HISS gives tetragonal Al4GaN2P3 (space group #119) a computed band gap of 1.01 eV. DFT-r2SCAN predicts that V6Al2C (space group Immm) has a density of states within about 0.4 eV of the Fermi level of 0.672 states/eV per atom. vdW-DF-C09 predicts that a (100) slab of tetragonal MnTiO4 (space group #119) (3.7 Å film) has an ionization energy of 6.22 eV. r2SCAN+D3(BJ)+SOC gives a (100) slab of orthorhombic InSc2N3 (space group #59) (9.6 Å film) a surface energy of 2.80 J/m2. DFT-PBEsol predicts that a (111) slab of cubic RhCa8 (space group #225) (12.7 Å film) (remark: doubtful) has a density of states within about 0.2 eV of the Fermi level of 0.964 states/eV per atom. DFT-PBEsol predicts that monoclinic CdTlRbSe2 (space group #12) has a volume of 32.8 Å³/atom. DFT-PBEsol gives a (110) slab of tetragonal Cu3Ag2 (space group #129) (8.1 Å film) a work function of 4.67 eV. DFT-r2SCAN gives a neutral ruthenium-on-platinum antisite (Ru_Pt) in monoclinic Pt2IrRuLa8 (space group #10) (24-atom cell, from the pure elements) a defect formation energy of 1.61 eV. DFT-PBEsol gives a (001) slab of orthorhombic Rh8ZrSb2 (space group #71) (12.1 Å film) a density of states within about 0.2 eV of the Fermi level of 1.062 states/eV per atom. OFR2 gives Y6NiSiGe (space group P-6) a computed band gap of 0.00 eV. mBEEF predicts that the (010) surface of In2TeMoO8 (space group Cmmm) (10.4 Å film) (remark: doubtful: it includes the strain energy of another functional's geometry) has a surface energy of 0.36 J/m2. DFT-PBEsol gives the (100) surface of MgCd2Se3 (space group C2/m) (11.8 Å film) an ionization energy of 4.94 eV. DFT-r2SCAN predicts that Mn8Co4SiGe3 (space group P-43m) has an energy of formation of -0.11 eV/atom. SCAN+rVV10 gives a substitutional bismuth impurity at the zinc site (Bi_Zn) in wurtzite ZnS (1 in 18) a net spin moment of the cell of 1 μB and a largest spin moment on one atom of 0.293 μB. r2SCAN+rVV10+SOC gives IrPt3Sb8 (space group R-3) (remark: doubtful) a density of states within about 0.4 eV of the Fermi level of 0.384 states/eV per atom. DD-r2SCANH predicts that LaSF (space group P4/nmm) has a computed widest gap near the Fermi level of 3.030 eV and a computed gap between filled and empty levels of 3.030 eV. Experiment gives it an optical gap of 2.8 eV (at an unstated temperature).